According to GGA-PBEsol, L12 Ni₃Co (Pm3̄m) (remark: without LO-TO splitting) has a highest Γ-point phonon frequency of 290 cm^-1. According to GGA-PBEsol, VW₇ (P4/mmm) (remark: without LO-TO splitting) has a highest Γ-point phonon frequency of 283 cm^-1. At the PET-OMAD-S (machine-learned potential) level, LaSc₂Ga₃ (P4/mmm) ((001)-plane biaxial strain: +0.8%) (remark: without LO-TO splitting) shows a highest Γ-point phonon frequency of 215 cm^-1. According to PET-OMAD-S (machine-learned potential), ordered W₁.₅Mo₀.₅Ru (Cmmm) (remark: without LO-TO splitting) has a highest Γ-point phonon frequency of 240 cm^-1. According to r2SCAN meta-GGA, Ti₂VCu (P4₂/mmc) (remark: without LO-TO splitting) has a highest Γ-point phonon frequency of 346 cm^-1. At the GGA-PBEsol level, IrAg₂CuAl₄ (P3m1) (remark: without LO-TO splitting) shows a highest Γ-point phonon frequency of 378 cm^-1. At the r2SCAN meta-GGA level, Cs₂H₂FCl₃ (Fmm2) (under uniaxial strain of -1.2% in the [100] direction) (remark: without LO-TO splitting) shows a highest Γ-point phonon frequency of 2830 cm^-1. At the DFT-LDA level, Y₂Cu₂GeSn (P6̄m2) (remark: without LO-TO splitting) shows a highest Γ-point phonon frequency of 247 cm^-1. At the GGA-PBEsol level, VTaCO (P-6m2) (remark: without LO-TO splitting) shows a highest Γ-point phonon frequency of 692 cm^-1. At the r2SCAN meta-GGA level, Ti₄WCu₃ (P4/mmm) (remark: without LO-TO splitting) shows a highest Γ-point phonon frequency of 285 cm^-1. According to HSE06 hybrid DFT, TiAu₄ (I4/m) (remark: without LO-TO splitting) has a highest Γ-point phonon frequency of 211 cm^-1. At the GGA-PBEsol level, Ti₂N₂O (Cmc2₁) (remark: without LO-TO splitting) shows a highest Γ-point phonon frequency of 871 cm^-1. At the SevenNet-0 (machine-learned potential) level, WCrSi₂C₄ (P3m1) (in the unit cell of WMoSi₂C₄) (remark: without LO-TO splitting) shows a highest Γ-point phonon frequency of 775 cm^-1. At the PET-MAD-S 1.6 (machine-learned potential) level, Ti4NbMo3C4 (R3m) (remark: without LO-TO splitting) shows a highest Γ-point phonon frequency of 737 cm^-1. According to Tersoff (force field), BeO (P4₂/mnm) (remark: without LO-TO splitting) has a highest Γ-point phonon frequency of 1984 cm^-1. In experiments on BeO (bromellite, P63mc), the highest zone-centre phonon is 1097 cm⁻¹ (Raman). At the MACE-MPA-0 (machine-learned potential) level, VMnAl (I4mm) (remark: without LO-TO splitting) shows a highest Γ-point phonon frequency of 343 cm^-1. At the r2SCAN meta-GGA level, InGa₂Sb₃ (I4̄m2) (P = 3 GPa) (remark: without LO-TO splitting) shows a highest Γ-point phonon frequency of 228 cm^-1. At the r2SCAN+D3(BJ) level, La₂O₂BrI (P4mm) (remark: without LO-TO splitting) shows a highest Γ-point phonon frequency of 462 cm^-1. At the r2SCAN+D4 level, RbKGaF₅ (Pmmm) (remark: without LO-TO splitting) shows a highest Γ-point phonon frequency of 525 cm^-1. According to PET-OMAD-S+D3(BJ) (machine-learned potential), ordered Zn₀.₂Hg₀.₈Se (I4̄m2) (remark: without LO-TO splitting) has a highest Γ-point phonon frequency of 211 cm^-1. According to HSE06 hybrid DFT, GaAl₂As₂Sb (Pm) (remark: without LO-TO splitting) has a highest Γ-point phonon frequency of 367 cm^-1. At the GGA-PBEsol level, Lu₂O₃ (Pnma) (remark: without LO-TO splitting) shows a highest Γ-point phonon frequency of 614 cm^-1. In the lab, Lu2O3 (Ia-3) shows a highest zone-centre phonon of 612 cm⁻¹ (Raman). At the BEEF-vdW level, Mo₂PtNi (Pmmm) (remark: without LO-TO splitting) shows a highest Γ-point phonon frequency of 244 cm^-1. At the Stillinger-Weber (force field) level, Hg3SSe2 (P3m1) (-2.4% uniaxial strain along [11-20], other dimensions held) (remark: without LO-TO splitting) shows a highest Γ-point phonon frequency of 346 cm^-1.